1. strontium nickel niobate (space group P-3m1, No. 164): HSE03 highest spin moment of any atom 1.721 Bohr magnetons
2. Ti3Se4 (space group C2/m), +1.5% uniaxial strain along [001]: DFT-HSE06 (remark: doubtful: the run may have ended in a false, metastable or unconverged electronic or spin state) highest spin moment of any atom 0.017 Bohr magnetons
3. FeSbO4 (space group I41md), +2.4% biaxial strain in the (001) plane: MVS highest spin moment of any atom 4.139 Bohr magnetons
4. fluorite-type americium(IV) oxide: DFT-r2SCAN highest spin moment of any atom 5.345 Bohr magnetons
5. CrTeBr (space group R3m, No. 160): MGGAC highest spin moment of any atom 3.351 Bohr magnetons
6. AlVNb2O8 (space group Cm, No. 8), spins alternating (001) planes: DFT-r2SCAN highest spin moment of any atom 1.770 Bohr magnetons, energy relative to the ferromagnetically initialized configuration 1.09 meV per V atom
7. BaSrFeSbO6 (space group F-43m, No. 216): PBEsol+SOC highest spin moment of any atom 3.949 Bohr magnetons, maximum absolute site-resolved orbital moment m_orb 0.021 Bohr magnetons
8. thortveitite-type dicobalt diphosphate, spins 120° spiral: DFT-HSE06 highest spin moment of any atom 2.755 Bohr magnetons
9. FeGaI6 (space group Cm, No. 8), at 1 GPa: DFT (LDA) highest spin moment of any atom 3.365 Bohr magnetons
10. BaCrS2 (space group P4/nmm, No. 129), spins up-down-up-down: mBEEF highest spin moment of any atom 3.608 Bohr magnetons, ΔE relative to the FM-initialised state 9.138 meV per Cr atom
11. RbMgCrF6 (space group P312, No. 149): PBEsol+SOC highest spin moment of any atom 2.797 Bohr magnetons, maximum absolute site-resolved orbital moment m_orb 0.037 Bohr magnetons
12. ReTe2Cl12 (space group P-1, No. 2), +1.2% uniaxial strain along [001]: DFT (LDA) highest spin moment of any atom 1.933 Bohr magnetons
13. Mo3Fe (space group Pm-3n, No. 223), on the lattice of V3Fe: HISS highest spin moment of any atom 2.736 Bohr magnetons, ν_VRH 0.352, polycrystalline longitudinal sound velocity 8.194 km/s, polycrystalline shear wave velocity 3.912 km/s, Debye temperature from elastic wave velocities 575.0 K
14. C14H26NiO6 (space group P-1, No. 2): vdW-DF2 highest spin moment of any atom 1.579 Bohr magnetons
15. MnGeF4 (space group C2/c): PBEsol+U highest spin moment of any atom 4.688 Bohr magnetons
16. CaMn2O5 (space group Pmmn, No. 59), +3% uniaxial strain along [001]: AM05 highest spin moment of any atom 2.416 Bohr magnetons
17. ferric orthophosphate (space group I4_1/a, No. 88), at 6 GPa: DFT-PBEsol highest spin moment of any atom 3.953 Bohr magnetons; vs expt.: FePO4 (Pnma): ordered moment 4.15 μB (for Fe, at 2 K, by neutron diffraction, on a powder)
18. Eu2MgH6 (space group P-3m1): LDA+U highest spin moment of any atom 6.738 Bohr magnetons
19. UFeSe3 (space group Cmcm, No. 63): DFT-PBEsol highest spin moment of any atom 1.840 Bohr magnetons
20. LaCrO3 (space group R-3c): DFT-r2SCAN highest spin moment of any atom 2.743 Bohr magnetons; vs expt.: LaCrO3 (orthorhombic perovskite, Pnma): ordered moment 2.5 μB (for Cr, neutron diffraction)
21. CsUAuTe3 (space group Cmcm, No. 63): HSEsol highest spin moment of any atom 2.050 Bohr magnetons
22. CsMnOsO6 (space group P312, No. 149): MS-PBEl highest spin moment of any atom 2.702 Bohr magnetons
23. NaSr2Fe2N3 (space group C2/c, No. 15): DFT-PBEsol highest spin moment of any atom 1.876 Bohr magnetons
24. BaOsF6 (space group R-3m), at 2.5 GPa: DFT-r2SCAN (remark: doubtful: the result may have an error that comes from the set-up or the analysis) highest spin moment of any atom 1.204 Bohr magnetons
25. SrMnIn3 (space group Pm-3m, No. 221), +1% uniaxial strain along [001]: DFT-PBEsol highest spin moment of any atom 2.357 Bohr magnetons, energy relative to the unstrained structure 1.031 meV per atom, uniaxial stress (+ tensile, − compressive) 1.394 GPa
26. Cs2NiF5 (space group P4/mmm, No. 123): rMS-RPBEl highest spin moment of any atom 0.774 Bohr magnetons
27. manganese fluorotitanate (space group Fm-3m, No. 225), -1% biaxial strain in the (111) plane: optB88-vdW highest spin moment of any atom 4.532 Bohr magnetons
28. LuCoGaO4 (space group Cm, No. 8), at 3 GPa: DFT-PBEsol highest spin moment of any atom 2.295 Bohr magnetons
29. LiLu2RuO6 (space group C2/m, No. 12): TASK highest spin moment of any atom 2.137 Bohr magnetons
30. WNi4Al (space group F-43m, No. 216), on the lattice of WMn4Al: DFT-HSE06 (remark: doubtful) highest spin moment of any atom 1.948 Bohr magnetons
31. Ca2FeN2 (space group C2/m, No. 12): DFT-HSE06 (remark: not the ground state) highest spin moment of any atom 2.656 Bohr magnetons
32. MnS6F2 (space group C2/m, No. 12), -3.6% biaxial strain in the (010) plane, other dimensions held: DFT-HSE06 highest spin moment of any atom 4.209 Bohr magnetons